DFT results

| Crystal | Symmetry | System | Theory | Remark | Result | measured |
|---|---|---|---|---|---|---|
| lithium barium fluoride | Pm-3m | - | BLYP | - | V/N 14 Å³/atom | - |
| wurtzite CdSe | P63mc | on the r2SCAN+rVV10 structure | RPA | - | formation energy per atom -0.7 eV atom⁻¹ | formation enthalpy -136 kJ/mol, or -0.7048 eV/atom |
| alpha-strontium aluminate | - | - | revPBE+D3 | - | formation energy per atom -3.0 eV atom⁻¹ | formation enthalpy -2325 kJ/mol (298 K, Barin's thermochemical tables) |
| B2 YMg | Pm-3m | - | PBE0 | - | a-axis lattice constant 3.815 Å | a = 3.8 Å (cubic, phase in as-cast multiphase Mg-Ca-Mn-Zr-Y alloy, XRD) |
| cubic perovskite thallium manganese chloride | Pm-3m | - | DFT (PBE) | - | a-axis lattice constant 5.038 Å | a = 5.025 Å (X-ray powder photographs) |
| barium manganese fluoride | Cmc21 | - | vdW-DF-cx | - | a-axis lattice constant 4.248 Å; unit-cell edge length b 15.044 Å; unit-cell edge length c 5.917 Å | a = 4.22 Å (on the paper's own axes) |
| hexagonal vanadium diboride | - | - | r2SCAN meta-GGA | - | binding energy per atom relative to free atoms 6.44 eV atom⁻¹ | cohesive energy 438.2 kcal/mol (derived from formation enthalpy at 298 K) |
| sodium ditungstate | Cmce | - | r2SCAN0 | of the electrons alone, at long wavelengths | index of refraction 1.70; linear birefringence 0.151 | - |
| ferric oxychloride | Pmmn | - | LAK | - | spin magnetic moment of Fe 3.85 μ_B | - |
| Eu9MgB20O41S2 | P63/m | - | revPBE+D3 | - | formation energy per atom -2.6 eV atom⁻¹ | - |
| platinum boride Pt2B | P63/mmc | - | DFT (PBE) | - | V/N 13 Å³/atom | - |
| ScSI | Pmmn | - | RPBE | - | formation energy per atom -1.6 eV atom⁻¹ | - |
| BaTm2ZnO5 | Pnma | - | r2SCAN+D4 | 4f levels left out | calculated band-gap energy 3.7 eV | - |
| PbBrF | P4/nmm | - | r2SCANh | - | V/N 22 Å³/atom | volume 22.10 Å³/atom (diffraction) |
| wurtz-kesterite Li2ZnSnSe4 | - | - | DFT (PBEsol) | - | V/N 24 Å³/atom | volume 24.45 Å³/atom (296 K, diffraction) |
| omega-tungsten diboride | - | - | vdW-DF2 | - | formation energy per atom -0.2 eV atom⁻¹ | - |
| Pb2Nb2O3(SeO3)4 | C2/c | - | HSE06+D3 | - | formation energy per atom -1.5 eV atom⁻¹ | - |
| gadolinium orthoferrite (GdFeO3) | - | - | RPBE | - | ε_s 63 | - |
| Ca3Cr2Si3O12 garnet | - | - | r2SCANh | - | a-axis lattice constant 11.978 Å | a = 11.999 Å (garnet, 299 K, X-ray diffraction) |
| chromium aluminum carbide MAX phase | - | - | DFT-LDA | - | B_0 214 GPa | bulk modulus 166 GPa (anvil cell compression) |
| PbCl2-type barium iodide | - | - | HSE06+D3 | - | calculated band-gap energy 4.1 eV | - |
| C15 TaV2 | Fd-3m | - | r2SCAN meta-GGA | - | formation energy per atom -0.1 eV atom⁻¹ | - |
| triiron aluminide | Fm-3m | - | MS2 | - | elastic constant C33 258 GPa; elastic constant C44 178 GPa; elastic constant C66 178 GPa | C44 138 GPa (sound velocities) |
| LiTi2O4 spinel | - | - | vdW-DF-cx | without LO-TO splitting | highest Γ-point phonon frequency 629 1/cm | LiTi2O4 (Fd-3m): highest zone-centre phonon 625 cm⁻¹ (at 294 K, by Raman scattering, on a single-crystalline film) |